Calculated properties

DFT (r2SCAN) run on alpha-Ge finished: volume = 23 Å³ per atom [experiment: volume 22.64 Å³/atom (298 K, diffraction)]
WC run on WMo [R-3m] finished: density of states within about 0.2 eV of the Fermi level = 0.765 states/eV per atom, mean Fermi velocity = 6.800 10⁵ m/s
r²SCAN+D3(BJ) run on CrO3 [Ama2], +1% uniaxial strain along [100] (remark: doubtful) finished: calculated band gap = 2.0 eV [experiment: unstrained CrO3 (Ama2): optical gap 2.0 eV]
revPBE run on anhydrite (CaSO4) [Cmcm], +1% biaxial strain in the (100) plane finished: mean electron effective mass = 0.54 electron masses